| compound | case | functional | electron affinity (EA) [eV] | lab value |
|---|---|---|---|---|
| gallium(III) phosphide | (110) face, 21.1 Å thick layer | PBE+D3 | 4.27 | electron affinity 3.74 eV ((110) face, photoemission ionisation energy less the band gap) |